Nb2CuAl intermetallic (Pmmm), +1% (001) biaxial strain; r²SCAN (remark: without LO-TO splitting); maximum zone-center phonon frequency (no LO-TO splitting) 346 1/cm
iridium palladium nickel silicide IrPdNi2Si4 (Pm); PET-OMat-S (machine-learned potential) (remark: without LO-TO splitting); maximum zone-center phonon frequency (no LO-TO splitting) 402 1/cm
Ge1 Hf2 O8 Si1 (I-4); PBEsol (remark: without LO-TO splitting); maximum zone-center phonon frequency (no LO-TO splitting) 850 1/cm
zinc-blende GaAs (F-43m), +4.5% uniaxial strain along [110], other dimensions held; PBE (remark: without LO-TO splitting); maximum zone-center phonon frequency (no LO-TO splitting) 243 1/cm [experiment: unstrained GaAs (F-43m): highest zone-centre phonon 269.1 cm⁻¹ (polycrystal, 295 K, micro-Raman)]
ordered Ta0.5Nb0.5As (Imm2); r²SCAN (remark: without LO-TO splitting); maximum zone-center phonon frequency (no LO-TO splitting) 265 1/cm
ordered Sc0.5Al0.5N (R3m), in the GaAlN2 lattice; PBEsol (remark: without LO-TO splitting); maximum zone-center phonon frequency (no LO-TO splitting) 809 1/cm
wurtzite zinc monosulfide, -0.5% uniaxial strain parallel to [0001]; PBE (remark: without LO-TO splitting); maximum zone-center phonon frequency (no LO-TO splitting) 324 1/cm [experiment: unstrained ZnS (F-43m): highest zone-centre phonon 276.9 cm⁻¹ (inelastic neutron scattering at room temperature)]
tin lead zirconium oxide SnPbZr2O6 (Pmm2); LDA (remark: without LO-TO splitting); maximum zone-center phonon frequency (no LO-TO splitting) 729 1/cm
cubic titanium disulphide (Fd-3m), (001)-plane biaxial strain: +2.25%, cell clamped out of plane; PBE (remark: without LO-TO splitting); maximum zone-center phonon frequency (no LO-TO splitting) 355 1/cm
YRu2Si2 (I4/mmm), at 4 GPa; PET-OMat-S (machine-learned potential) (remark: without LO-TO splitting); maximum zone-center phonon frequency (no LO-TO splitting) 408 1/cm
gallium aluminum antimonide GaAl2Sb3 (P3m1); PBE (remark: without LO-TO splitting); maximum zone-center phonon frequency (no LO-TO splitting) 313 1/cm
Br1 F1 Na1 (I4/mmm); PET-MAD-S 1.6+D3(BJ) (machine-learned potential) (remark: without LO-TO splitting); maximum zone-center phonon frequency (no LO-TO splitting) 363 1/cm